## monoclinic Ga₃In₂As₅ [Cm], (010) facet, slab thickness = 8.2 Å
r²SCAN results
conduction band minimum below the vacuum level: 3.83 eV

## CoNiCu [I4mm]
GGA-PBEsol results
net magnetic moment μ: 0.73 μB/atom

## WMoSi4 [C2/m], (100) surface, 11.7 Å film
GGA-PBEsol results
specific surface energy: 2.72 J m-2

## iridium, (110) facet, slab thickness = 6.8 Å
GGA-PBE results
work function Φ: 4.74 eV
experiment: work function = 5.42 eV (single crystal, (110) face, recommended value from a review of measurements)

## trigonal InBNSb [P3m1], silicon-on-antimony substitution, (0001) biaxial strain ε∥ = -1.2% (ordered-cell indexing), 1 of 9 sublattice sites
GGA-PBEsol results
length of lattice vector a: 3.555 Å
unit-cell edge length c: 6.098 Å
mean dopant-site bond length (CN = 3): 2.069 Å
relative variation of the volume per atom: -0.680 %

## orthorhombic HfGeSi₂O₈ [Pmm2], neutral hydrogen interstitial, 24-atom simulation cell, with respect to the elemental phases
MACE-MPA-0 (machine-learned potential) results
formation energy: 0.34 eV

## α-sodium aluminum dioxide [R3̄m], neutral aluminum vacancy defect, 28-atom supercell, +1.2% in-plane biaxial strain, (0001)-oriented in the ordered crystal's frame
RPBE results
net spin magnetic moment per cell: 3.001 μB
largest atomic spin magnetic moment: 0.341 μB

## BaCu2Se2 [I4/mmm], Br substituting for Se, 1 in 10
GGA-PBE results
substitution energy E_sub: 0.57 eV

## Al3GaN4 [Pm-3m]
LDA results
energy of mixing ΔE_mix (reference states: AlN and GaN, both in space group Fm3̄m): 28.68 meV/atom

## trigonal AlIn₂As₃ [P3m1], (112̄0) facet, slab thickness = 6.3 Å
GGA-PBE results
IP: 5.06 eV

## CrReO₆, 2D sheet
GGA-PBE results
net magnetic moment μ: 0.03 μB/atom

## orthorhombic Pb₃CdRh₂ [Fmm2]
GGA-PBE results
average DOS within approximately ±0.4 eV of the Fermi level: 0.568 states/eV per atom

## rhombohedral ZnMgO₂ [R3̄m], neutral hydrogen interstitial, 28-atom host supercell
GGA-PBEsol results
maximum displacement of a host atom from its unrelaxed position: 0.226 Å

## orthorhombic Al₄GaSb₅ [Imm2], (100) facet, slab thickness = 8.7 Å
PBE+D3(BJ) results
conduction band minimum below the vacuum level: 3.85 eV

## tetragonal boron monophosphide [I4̄m2], neutral phosphorus vacancy defect, +1.6% biaxial (001) strain, 32-atom supercell, P-rich conditions
GGA-PBE results
formation energy: 5.72 eV

## W2Mo3 [Fmmm]
PET-OMat-S (machine-learned potential) results
formation energy per atom: 0.00 eV/atom

## Mg4ZnO5 [Immm], (010) surface, 6.3 Å film
rigid-ion Morse (force field) results
specific surface energy: 1.09 J m-2

## rhombohedral Zr₂Hf₂C₃N [R3m], neutral carbon vacancy defect (next to 3 Hf and 3 Zr), 32-atom simulation cell, with respect to the elemental phases
GGA-PBE results
formation energy: 1.61 eV

## alpha-GeSe [Pnma], sheet, 3 layers
r²SCAN+rVV10 results
conduction band minimum below the vacuum level: 3.62 eV
experiment: GeSe (Pnma): electron affinity = 4.27 eV (ionisation energy less the band gap)

## tetragonal AgW₄ [I4/mmm]
EAM (force field) results
minimum optical phonon frequency ω_min at the Γ point (imaginary modes negative): 105.4 1/cm

## orthorhombic PtCoSi₂ [Pmc2₁]
PW91 results
calculated electronic band gap: 0.00 eV

## trigonal CdMgAsCl [P3m1], (112̄0) facet, slab thickness = 8.8 Å
HSE results
remark: doubtful: the cells may differ in a second way, such as a distortion that only some of them made, so their differences needn't come from the stated change
calculated electronic band gap: 1.20 eV

## B2 CoAl [Pm-3m]
GGA-PBE results
average DOS within approximately ±0.2 eV of the Fermi level: 0.429 states/eV per atom

## TiZrSi₂, film with its surfaces parallel to the (100) planes, ~8 Å thick, indexed on the ordered crystal's axes, outermost Ti replaced by Nb
GGA-PBE results
average DOS within approximately ±0.2 eV of the Fermi level: 0.659 states/eV per atom